compound  symmetry  case  functional  remark  result  experiment
Sr2Mg2Sb3  C2/m, #12  -  r²SCAN+rVV10  -  K0 40 GPa  -
TaTe5  Cmcm, #63  -  r²SCAN, intrinsic part, bands filled at 300 K  -  r2SCAN SHC 182 ħ/e S/cm; collinear spin Hall conductivity from r2SCAN with spins parallel to the spin current 100 ħ/e S/cm  -
ThZrNi2InBi  Fdd2  -  r²SCAN  -  K0 106 GPa  -
Zn5Ga12O2N14  Pm, #6  (210) slab  r²SCAN  -  specific surface energy 1.63 J m-2  -
HgCdAs4  C2221, #20  -  r²SCAN+rVV10  -  net spin moment 0.00 Bohr magnetons per atom  -
2H-BaNiO3  P63/mmc  temperature: 600, bands: hse06, carriers: electrons, doping: 19  r²SCAN's bands fitted to HSE06's (with spin-orbit coupling)  -  Eg used (HSE06+SOC) 3.19 eV  -
NdRhTe  F-43m, #216  -  r²SCAN+rVV10  -  formation energy from the elements -1.23 eV/atom  -
Mg2FeAl3O8  Imm2, #44  temperature: 300  r²SCAN+U  without scattering by spins  largest principal value of the r2SCAN+U BTE lattice thermal conductivity tensor at 300 K 29.69 W/m-K; average lattice thermal conductivity of the isotopically pure crystal at 300 K (BTE, r2SCAN+U) 28.60 W/m-K; BTE-calculated LTC along the a axis at 300 K using r2SCAN+U 27.18 W/m-K; κ_lat,b (300 K, BTE, r²SCAN+U) 28.03 W/m-K; c-axis lattice thermal conductivity at 300 K from the Boltzmann transport equation with r2SCAN+U 29.69 W/m-K  -
SrLa5BiS7  P1, #1  -  r²SCAN  -  formation energy from the elements -2.29 eV/atom  -
GaCrO3  R3c  -  r²SCAN  -  shear modulus 113 GPa; Young's modulus E 292 GPa  -
ScMnPd2Sb2  P-4m2, #115  -  r²SCAN  -  shear modulus 38 GPa; Young's modulus E 101 GPa  -
ZrTiFe4  F-43m, #216  -  r²SCAN  -  formation energy from the elements -0.21 eV/atom  -
TaO2Br  P4/mmm  -  r²SCAN  without LO-TO splitting  highest-frequency Γ mode without LO–TO splitting 972 cm-1  -
Bi2WO6  C2/c, #15  -  r²SCAN  -  volume per atom 14.8 Å3/atom  Bi2WO6 (Pca21): volume = 13.55 Å³/atom (diffraction)
Li6CrF8  I4/mmm  -  r²SCAN+U  -  mass density 2.91 g/cm^3  -
BaSnIr2O6  Cmcm, #63  temperature: 300  HSE06  -  HSE06 lattice thermal conductivity κ_lat in the c direction at 300 K from the phonon Boltzmann equation 2.79 W/m-K  -
SiP  P-3m1  -  HSE06  -  net spin moment 0.00 Bohr magnetons per atom  -
Sc2NbB5  Cmcm, #63  -  r²SCAN  the magnetic order is undecided  maximum on-site magnetic moment 0.26 μB; magnetization 0.08 T; magnitude of the spin polarization at the Fermi level 31 %; E(lowest non-FM order) − E(FM) 1 meV per magnetic atom  -
MgIn3SnP5  Cm, #8  -  r²SCAN+rVV10  -  computed band gap Eg 0.85 eV  -
BaCaAl8  P4/mmm, #123  -  r²SCAN  -  volume per atom 22.3 Å3/atom  -
LuScPtB3C3Bi  R3, #146  (0001) slab  r²SCAN  -  specific surface energy 1.39 J m-2  -
CaY2ReIrH12  R3m, #160  (11-20) slab  r²SCAN  -  specific surface energy 0.90 J m-2  -
Rb3LaMo2O8  P21, #4  -  r²SCAN+U  -  volume per atom 18.2 Å3/atom  -
La5GaTi4O17  Pnnm  -  r²SCAN with independent particles and HSE06's gap, where absorption reaches 1 per μm  by direct transitions alone, 0.34 eV above the indirect gap  threshold energy hν for an absorption coefficient of 1 per micron 4.55 eV  -
CoGe2  Cmce, #64  -  linear response in r²SCAN  -  electron-phonon coupling strength 0.23  -
Hf2As3Se  P4mm  spin-orbit: if heavy  the Boltzmann equation for a metal (r²SCAN, scaled by Ziman's formula, with PBEsol's spin-orbit correction)  -  electrical resistivity due to phonon scattering at 77 K in the Ziman approximation, using r2SCAN with any correction for spin-orbit interaction 3.00 micro-ohm cm  -
ZnSb2  P41212, #92  temperature: 900, bands: hse06, carriers: electrons, doping: 19  strained cells' stresses (r²SCAN)  -  longitudinal elastic stiffness given to AMSET 77 GPa  -
MgVO2  P4/mmm, #123  temperature: 300  r²SCAN+U  without scattering by spins  largest principal value of the r2SCAN+U BTE lattice thermal conductivity tensor at 300 K 43.63 W/m-K; average lattice thermal conductivity of the isotopically pure crystal at 300 K (BTE, r2SCAN+U) 42.59 W/m-K; BTE-calculated LTC along the a axis at 300 K using r2SCAN+U 43.63 W/m-K; κ_lat,b (300 K, BTE, r²SCAN+U) 43.63 W/m-K; c-axis lattice thermal conductivity at 300 K from the Boltzmann transport equation with r2SCAN+U 35.86 W/m-K  -
LiSbTeSe  R3m, #160  -  r²SCAN  -  mass density 5.32 g/cm^3; energy above the convex hull of competing phases 55 meV atom⁻¹; E_coh per atom 2.83 eV/atom  -
LiY2S3  C2/m, #12  -  r²SCAN, for the best-conducting or the mean polarisation  -  Epl of the lowest plasmon mode (best-conducting or average polarization) 1.74 eV  -
MgBeS2  I-42d, #122  -  r²SCAN  -  mass density 2.23 g/cm^3; energy above the convex hull of competing phases 63 meV atom⁻¹; E_coh per atom 4.24 eV/atom  -
GePS  Pnma, #62  -  HSE06  -  computed minimum vertical gap between the valence and conduction bands 1.47 eV  -